DFT results

According to PET-OMAD-S (machine-learned potential), intermetallic VSn$_{2}$ (space group Fddd, no. 70) (-0.8% uniaxial deformation along [010]) has an E$_{strained}$ − E$_{unstrained}$ of 0.559 meV/atom and a uniaxial stress (tension positive) of -1.125 GPa.

According to GGA-PBEsol, TaNbC$_{2}$ (tantalum niobium carbide) (space group P$\bar{6}$m2, no. 187) ((10$\bar{1}$0) in-plane biaxial strain of +1.5%) has a cell length c of 5.796 Å, a volumetric mass density of 10.71 g cm⁻³, a mean nearest-neighbour distance of 2.263 Å, a shortest C nearest-neighbour distance of 2.261 Å, a longest C bond length in the first coordination shell of 2.280 Å and a lattice strain Δd/d$_{0}$ of the (10$\bar{1}$0) planes of -0.941 %.

At the LAK level, GaAl2AsSb2 (space group P3m1) (-2% biaxial strain in the (11-20) plane) shows a calculated minimum direct band gap of 0.656 eV.

At the vdW-DF-cx level, Mn$_{2}$SeTe (space group P2/m, no. 10) shows a calculated band-gap energy of 0.00 eV. When Mn2SeTe (alloy, P63mc) is measured, the band gap is 2.7 eV (film, UV-visible optical transmission).

According to CHGNet 0.3.0+D3(BJ) (machine-learned potential), AgCoO2 (space group R-3m) (-0.75% uniaxial strain along [0001]) has an E$_{strained}$ − E$_{unstrained}$ of 0.514 meV/atom and a uniaxial stress (tension positive) of -1.904 GPa.

At the GGA-PBE level, lutetium tantalate (space group P$\bar{4}$m2, no. 115) (remark: without LO-TO splitting) shows an ω$_{max}$(Γ) of 649 cm-1.

At the rev-vdW-DF2 level, fluorite-type cobalt disilicide ((001) in-plane biaxial strain of -0.8%) shows a wavenumber of the lowest-lying optical phonon at the Brillouin zone centre (negative if imaginary) of 321.5 cm-1.

At the WC level, B2 TiCu (space group Pm$\bar{3}$m, no. 221) shows a N(E) within ~0.2 eV of E$_{F}$ of 1.855 states/eV per atom and a mean magnitude of the group velocity on the Fermi surface of 2.030 10⁵ m/s.

According to GGA-PBE, OsRb$_{2}$Cl$_{3}$Br$_{3}$ (space group Fmm2, no. 42) has a net magnetization of 0.22 μ_B/atom.

According to GGA-PBEsol, SnHfSrBaO$_{6}$ (space group Pmmm, no. 47) (remark: without LO-TO splitting) has an ω$_{max}$(Γ) of 787 cm-1.

At the GGA-PBE level, intermetallic W$_{2}$Al$_{3}$ (space group Fmmm, no. 69) shows a lattice parameter a of 3.339 Å, a b of 4.354 Å, a cell length c of 21.50 Å, a volumetric mass density of 9.534 g cm⁻³ and a mean nearest-neighbour distance of 2.694 Å.

According to LDA, KAlZr$_{2}$O$_{6}$ (potassium aluminum zirconium oxide) (space group P4/mmm, no. 123) (remark: doubtful: it includes the strain energy of another functional's geometry) has a formation energy of -2.66 eV atom⁻¹.

At the GGA-PBE level, Hf$_{6}$TaB$_{7}$ (hafnium tantalum boride) (space group C2/m, no. 12) shows a mean atomic volume of 13.8 Å³/atom.

At the GGA-PBEsol level, WTiO$_{4}$ (tungsten titanium oxide) (space group I$\bar{4}$m2, no. 119) (at 10 gigapascals) shows a volume strain ε$_{V}$ of -5.035 %.

According to GGA-PBE, Fe5Ni2 (space group C2/m) (-1.2% biaxial strain in the (001) plane) (remark: doubtful) has an E$_{strained}$ − E$_{unstrained}$ of 4.110 meV/atom.

According to LAK, SnSiGe2 (space group Pm) has a calculated band-gap energy of 0.21 eV.